compound	symmetry	system	method	remark	cell volume per atom [Å³/atom]	measured
Cu	I4/mmm	-	LDA	-	10.9	Cu (Fm-3m): volume 11.58 Å³/atom (diffraction)
ScSe	P-3m1	-2% (0001) biaxial strain	PBE+D3(BJ)	-	21.2	unstrained ScSe (Fm-3m): volume 20.09 Å³/atom (diffraction)
Co2NiPtSi4	Pm	-	PET-OMat-S (machine-learned potential)	-	12.8	-
Pd2GeSi	Pmc21	-3% biaxial strain in the (001) plane	PET-OMAD-S (machine-learned potential)	-	14.8	-
Br6PbSn	P312	-	LDA	-	33.0	-
CdPbS2	I4/mcm	under 4.5 GPa	PBE	-	21.6	-
Be3CdO4	I-42m	-	PET-OMat-S (machine-learned potential)	-	9.0	-
BaSrTi2O6	P4/mmm	-1.6% uniaxial strain along [110]	CHGNet 0.3.0 (machine-learned potential)	-	12.6	-
CaGeH2O4	I-42d	under 3 GPa	PBEsol	-	9.9	-
rhombohedral perovskite KNbO3	-	-0.8% (0001) biaxial strain	PET-OMAD-S (machine-learned potential)	-	12.7	unstrained KNbO3 (P4mm): volume 12.98 Å³/atom (diffraction)
MgO6Zn5	R3	-3% (10-10) biaxial strain	PBEsol	-	11.6	-
H2Mg	P42/mnm	under 16 GPa	PBE+D3(BJ)	-	7.9	-
LiCaP	P-62m	+2% biaxial strain in the (0001) plane	AM05	-	19.6	-
ordered In0.75Al0.25As	Cm	-1% strain applied along the [100] axis	PET-MAD-S 1.6+D3(BJ) (machine-learned potential)	-	26.4	-
Li2AuSb	F-43m	-	r2SCAN	-	17.6	volume 16.71 Å³/atom (diffraction)
NaLaHf2Te6	Amm2	-	PBE	-	36.2	-
As2CaCd2	P-3m1	-1% (0001) biaxial strain	SevenNet-0 (machine-learned potential)	-	24.8	unstrained As2CaCd2 (P-3m1): volume 23.99 Å³/atom (diffraction)
Rh	Fm-3m	-	PBEsol	-	13.5	volume 13.75 Å³/atom (diffraction)
6H-CdI2	P-3m1	+3% biaxial strain in the (0001) plane	PBE+D3(BJ)	-	36.8	unstrained CdI2 (P3m1): volume 35.48 Å³/atom (diffraction)
InP	R-3m	under 12 GPa	LDA	-	21.7	InP (F-43m) at ambient pressure: volume 25.03 Å³/atom (diffraction)
AgRu2Ta	Fm-3m	under 15 GPa	PBEsol	-	14.3	-
Hg2SeTe	P3m1	+2.4% uniaxial strain along [11-20]	PET-OMAD-S (machine-learned potential)	-	31.9	-
CNTi2	P4/mmm	-	r2SCAN	-	9.8	-
Ge3Sn	P63mc	-	PBE	-	26.9	-
AuInSb2	P3m1	-	PET-OMat-S (machine-learned potential)	-	33.1	-
Sb2Zn3	Pn-3m	under 4 GPa	PBE	-	23.8	-
HfN3Nb2	I4/mmm	+0.5% (110) biaxial strain	r2SCAN	-	11.2	-
ordered In0.5Ga0.5N	R3m	+1.5% (0001) biaxial strain	PET-OMat-S (machine-learned potential)	-	14.2	-
AsGaInP	Cm	+0.75% strain applied along the [010] axis	PBEsol	-	24.0	-
O2Zr	P42/nmc	+2% (001) biaxial strain	rigid-ion Morse (force field)	doubtful	11.4	unstrained O2Zr (P42/nmc): volume 11.16 Å³/atom (diffraction)
LaNa2O4Y	C2/m	-2% strain applied along the [100] axis	SevenNet-l3i5 (machine-learned potential)	-	15.2	-
CoMgTi4O8	F-43m	-	PBEsol	-	10.6	-